Simulation summary

| formula | symmetry | system | theory | remark | result | experimental value |
|---|---|---|---|---|---|---|
| KAgH2O2 | Pm, no. 6 | - | DFT (PBE) | - | calculated direct gap E_g,dir 1.152 eV | - |
| Zr3Au | Pm-3n, no. 223 | on the lattice of Ta3Au | DFT (PBE) | without LO-TO splitting | highest optical phonon frequency at Γ 280 cm⁻¹ | - |
| Ni2NBr | P3m1, no. 156 | - | DFT (PBEsol) | doubtful: it includes the strain energy of another functional's geometry | formation energy 0.20 eV per atom | - |
| W2Mo2Se7Te | Pm, no. 6 | -1% biaxial strain in the (001) plane | PBE+D3(BJ) | - | maximum first-shell Mo–neighbour separation r_max 2.530 Å; strain component in the direction normal to (001) 0.424 % | - |
| LaGaBi2O6 | R3, no. 146 | - | DFT (PBE) | - | mass per unit volume 7.835 g cm⁻³; mean nearest-neighbor separation 2.138 Å; lattice parameter a 5.843 Å; length of lattice vector c 15.54 Å; average Bi-site bond length (6 nearest neighbors) 2.425 Å | - |
| NbMoReWS8 | Pmm2, no. 25 | +2% biaxial strain in the (010) plane, other dimensions held | r2SCAN+D3(BJ) | - | mean nearest-neighbor separation 2.415 Å; min. W–1NN distance 2.426 Å; maximum first-shell W–neighbour separation r_max 2.427 Å | - |
| ordered Li3Cd0.5Zn0.5 | R-3m, no. 166 | -3.6% biaxial strain in the (0001) plane | DFT (PBEsol) | - | lattice parameter a 4.393 Å; length of lattice vector c 22.80 Å; mass per unit volume 2.868 g cm⁻³; mean nearest-neighbor separation 2.684 Å; min. Li–1NN distance 2.669 Å; maximum first-shell Li–neighbour separation r_max 3.185 Å | - |
| Al3N2P | P3m1, no. 156 | - | vdW-DF-cx | - | formation energy -1.00 eV per atom | - |
| hafnium nitride | Fm-3m, no. 225 | on the lattice of NbN | PET-OMat-S (machine-learned potential) | without LO-TO splitting | highest optical phonon frequency at Γ 529 cm⁻¹ | - |
| CoNi2RhAl4 | Pmmm | - | DFT (PBEsol) | - | mean density of states in a window of roughly ±0.4 eV centred on E_F 0.493 states/eV per atom | - |
| GaSbSe2Te | - | nanosheet, +3% biaxial strain in its plane | DFT (PBEsol) | - | calculated energy gap 0.26 eV | - |
| rhombohedral antimony | - | -1.2% biaxial strain in the (0001) plane | PET-OMat-S (machine-learned potential) | without LO-TO splitting | highest optical phonon frequency at Γ 151 cm⁻¹ | unstrained Sb (rhombohedral beta-phase (grey arsenic type), R-3m): highest zone-centre phonon 149.2 cm⁻¹ (Raman spectroscopy) |
| HgBa2CoO4 | P4/mmm, no. 123 | +1.5% uniaxial strain along [100] | HSEsol | - | largest on-site spin moment 2.566 Bohr magnetons | - |
| Nb2Mo2SSe7 | P3m1, no. 156 | +0.8% uniaxial strain along [1-100] | GFN1-xTB (tight binding) | - | mean atomic volume 18.5 Å³/atom | - |
| lanthanum scandate | P3m1, no. 156 | - | DFT-LDA | - | lowest Γ-point phonon frequency excluding acoustic modes (imaginary reported as negative) 138.5 cm⁻¹ | - |
| CuAlTi2O6 | R3, no. 146 | - | r2SCAN meta-GGA | doubtful | CBM effective mass 3.20 m0 | - |
| Mg2Zn2SeTe3 | Pmm2, no. 25 | +1.8% shear strain between [001] and [010] | DFT (PBE) | - | calculated direct gap E_g,dir 1.275 eV | - |
| Li3SbAs2Cl2 | Fmm2, no. 42 | at 3 GPa | PET-MAD-S 1.6 (machine-learned potential) | doubtful: it relaxed to a cell whose proportions differ from the given one's by over 8% | mean atomic volume 18.8 Å³/atom | - |
| ordered Cd0.5Zn0.5Se | R3m, no. 160 | +2% biaxial strain in the (0001) plane | PET-OMAD-S+D3(BJ) (machine-learned potential) | - | ΔE vs. the undeformed cell 6.024 meV/atom; mean in-plane stress (negative in compression) 1.940 GPa | - |
| KYHf2O6 | Fm-3m, no. 225 | - | DFT (PBE) | - | mean atomic volume 14.0 Å³/atom | - |
| rock-salt lithium chloride | Fm-3m, no. 225 | +2% biaxial strain in the (110) plane | DFT (PBEsol) | - | ΔE vs. the undeformed cell 2.622 meV/atom; mean in-plane stress (negative in compression) 1.423 GPa | - |
| BiInO3 | C2/m | - | DFT (PBEsol) | - | formation energy -1.36 eV per atom | - |
| MgSnTa2O8 | Amm2, no. 38 | +0.5% biaxial strain in the (010) plane | r2SCAN0 | - | calculated direct gap E_g,dir 4.914 eV | - |
| NiRhZnSi | F-43m, no. 216 | at 6 GPa | DFT (PBE) | - | lowest Γ-point phonon frequency excluding acoustic modes (imaginary reported as negative) 160.7 cm⁻¹ | - |
| Pb3HgS4 | R-3m, no. 166 | - | DFT (PBE) | - | mass per unit volume 7.699 g cm⁻³; mean nearest-neighbor separation 2.931 Å; lattice parameter a 4.187 Å; length of lattice vector c 40.51 Å; average S-site bond length (6 nearest neighbors) 2.950 Å | - |
| YSc6AlN8 | Pmm2, no. 25 | - | MACE-MPA-0 (machine-learned potential) | - | formation energy -1.76 eV per atom | - |
| wurtzite cadmium telluride | - | - | AM05 | - | bulk modulus B_0 36 GPa | CdTe (zincblende, F-43m): bulk modulus 42 GPa (powder, high-pressure XRD) |
| TiAlO3 | R3c | - | revPBE | doubtful: it includes the strain energy of another functional's geometry | formation energy -2.62 eV per atom | - |
| WMoS3Se | - | sheet, +1.6% uniaxial strain in its plane, at right angles to a shortest lattice vector | PBE0@PBE | - | calculated energy gap 2.76 eV | - |
| moissanite-6H (silicon carbide) | - | started as P63mc (form 2) | DFT (PBEsol) | without LO-TO splitting | highest optical phonon frequency at Γ 936 cm⁻¹ | SiC (3C (zinc blende), F-43m): highest zone-centre phonon 797.5 cm⁻¹ (292 K, FTIR reflectance) |
| In4BSb5 | R3m, no. 160 | - | DFT (PBE) | - | mass per unit volume 5.452 g cm⁻³; mean nearest-neighbor separation 2.699 Å; lattice parameter a 4.516 Å; length of lattice vector c 55.81 Å; average B-site bond length (4 nearest neighbors) 2.584 Å | - |
| ordered Hf0.25Ti0.75Si | Pm, no. 6 | -1.2% biaxial strain in the (001) plane | PET-OMat-S (machine-learned potential) | - | ΔE vs. the undeformed cell 3.806 meV/atom; mean in-plane stress (negative in compression) -3.284 GPa | - |